Simulation summary

With DFT-PBEsol, we obtain for wurtzite ZnO (P63mc) (remark: without LO-TO splitting) a top optical phonon of 532 cm-1. In the lab, it shows a highest zone-centre phonon of 551.7 cm⁻¹ (single crystal, 10 K, inelastic neutron scattering).
Calculations on fluorite-type Ga₂Au with PBE+D3 yield a density of states within about 0.2 eV of the Fermi level of 0.312 states/eV per atom and a mean Fermi velocity of 11.11 10⁵ m/s.